Computed values

* Nb₂WTiO₈ (Cmmm): r²SCAN Debye temperature derived from elastic moduli 603.9 K
* A15 Fe (Pm-3n): PET-OMat-S (machine-learned potential) bulk modulus 116 GPa [experiment: Fe (Im-3m): bulk modulus 168 GPa]
* Ni₅Ag₃In₄ (P3m1), ε_[11-20] = +3%, uniaxial: GGA-PBEsol density of states N(E) averaged over approximately EF ± 0.4 eV 0.607 states/eV per atom, uniaxial stress (+ tensile, − compressive) 1.028 GPa
* Na₃TeF (Pm-3m): r²SCAN volume per atom 20 Å³/atom
* MgTaCoAu (P4mm): GGA-PBEsol E_f -0.2 eV/atom
* ordered Ge₀.₂₅Si₀.₇₅ (P-4m2): GGA-PBEsol volume per atom 21 Å³/atom
* HfSnTe4 (Cmc21): r²SCAN+rVV10 (remark: doubtful) effective mass of electrons 0.36 mₑ
* double perovskite Ba₂LuRuO₆, initial symmetry P-1: GGA-PBEsol (remark: not the ground state; doubtful: differences from other cells or methods may come from unequal k-meshes, smearings or other settings) net magnetization 0.3 μB/atom
* ordered Mg₀.₅Hg₀.₅PbAs₂ (I-4): WC polycrystalline shear modulus in the Voigt-Reuss-Hill approximation 16.17 GPa, isotropic Young's modulus in the Voigt–Reuss–Hill (VRH) scheme 43.35 GPa, elastic tensor component C11 57.38 GPa, elastic tensor component C12 40.19 GPa, elastic tensor component C13 38.13 GPa, elastic tensor component C33 60.24 GPa
* Sn₂SiSSe₅ (P3m1): rVV10 polycrystalline shear modulus in the Voigt-Reuss-Hill approximation 17.10 GPa, isotropic Young's modulus in the Voigt–Reuss–Hill (VRH) scheme 44.22 GPa, elastic tensor component C11 95.93 GPa, elastic tensor component C12 37.43 GPa, elastic tensor component C13 17.96 GPa
* AlB₂N₂P (P3m1): GLLB-SC theoretical Eg 0.8 eV
* Ti5Ni4Al (P4/mmm): r²SCAN E_f -0.4 eV/atom
* CaMnRuGe₂ (I-4m2), up-up-down spin configuration: WC density of states N(E) averaged over approximately EF ± 0.4 eV 0.659 states/eV per atom, degree of spin polarisation around EF -3.40 %, maximum local spin moment 2.576 μB, energy relative to the ferromagnetically initialized state 140.3 meV per Mn atom
* Si₂H₄O₂SSe (Pc), at a pressure of 1 GPa: optB88-vdW hole effective mass (harmonic mean over directions) 2.855 mₑ
* Ta₃MoCo₃Al (P-6m2): r²SCAN ρ_calc 12.02 g/cc, average nearest-neighbour interatomic distance 2.598 Å, unit cell dimension a 5.745 Å, c 4.073 Å, average nearest-neighbor distance at the 12-coordinate Ta site 2.768 Å
* Pt3SSe3Te2 (Cm), +1% biaxial strain in the (001) plane: rMS-RPBEl density of states N(E) averaged over approximately EF ± 0.2 eV 0.296 states/eV per atom
* Cs₃InBr₆ (Fm-3m): MACE-MPA-0+D3(BJ) (machine-learned potential) E_f -1.7 eV/atom
* ordered HgSe₀.₂Te₀.₈ (I-4m2): LDA volume per atom 33 Å³/atom
* ordered Mg₀.₅Hg₀.₅GeP₂ (I-4), ε_[001] = +2.4%, uniaxial: GGA-PBEsol volume per atom 22 Å³/atom
* Ga₈N₃As₄Sb (P3m1): HSE06 (remark: doubtful: it includes the strain energy of another functional's geometry) E_f -0.1 eV/atom
* scheelite-type calcium molybdate, +2% biaxial strain parallel to (001): SevenNet-0 (machine-learned potential) ΔE vs. the undeformed cell 4.128 meV/atom, average of the two in-plane principal stresses (tension taken as positive) 2.328 GPa
* VMnCoPt (Pmmm): LDA magnetocrystalline anisotropy K per atom (K > 0 for an easy axis) -0.160 meV/atom, magnetocrystalline anisotropy energy per unit volume (positive values favor an easy axis) -2.190 MJ/m³, element-resolved orbital moment for the most magnetic element 0.024 μB, isotropic Poisson ratio (VRH) 0.242, longitudinal sound speed in the polycrystalline material 6.267 km s⁻¹, vt (polycrystal) 3.654 km s⁻¹
* Heusler Co₂MnGa (Fm-3m), ε_[110] = -2.4%, uniaxial: WC element-resolved orbital moment for the most magnetic element 0.026 μB
* Fe₄CoMn₃ (P4/mmm): PET-OMat-S (machine-learned potential) polycrystalline shear modulus in the Voigt-Reuss-Hill approximation 86.81 GPa, isotropic Young's modulus in the Voigt–Reuss–Hill (VRH) scheme 203.1 GPa, elastic tensor component C11 269.4 GPa, elastic tensor component C12 -3.19 GPa, elastic tensor component C13 63.20 GPa, elastic tensor component C33 146.7 GPa
* AgAuGeO2 (C2/c), on the lattice of AgAuSnO2: GGA-PBEsol theoretical minimum direct band gap 1.296 eV
* niobium arsenide (NbAs) (Cmcm): HSE06 volume per atom 17 Å³/atom [experiment: NbAs (I41md): volume 17.39 Å³/atom (diffraction)]
* ordered Al₀.₅Ga₀.₅N (P3m1): GGA-PBEsol volume per atom 9 Å³/atom
* TiCoCuAl (F-43m): PET-OMat-S (machine-learned potential) longitudinal sound speed in the polycrystalline material 5.969 km s⁻¹, vt (polycrystal) 2.883 km s⁻¹, Debye temperature derived from elastic moduli 410.7 K
* CoV (Pm-3m), ε_[110] = +1%, uniaxial: OFR2 density of states N(E) averaged over approximately EF ± 0.2 eV 0.717 states/eV per atom, average vF 2.806 10⁵ m/s, degree of spin polarisation around EF 71.69 %, maximum local spin moment 1.306 μB, ΔE vs. the undeformed cell 0.817 meV/atom, uniaxial stress (+ tensile, − compressive) 2.525 GPa
* ordered Ti₂Sn₀.₅Si₀.₅C (P-6m2): HISS density of states N(E) averaged over approximately EF ± 0.2 eV 0.307 states/eV per atom
* Sr₅Ca (P4/mmm): r²SCAN-L volume per atom 52 Å³/atom
* WN2 (R-3m): GGA-PBEsol E_f 0.2 eV/atom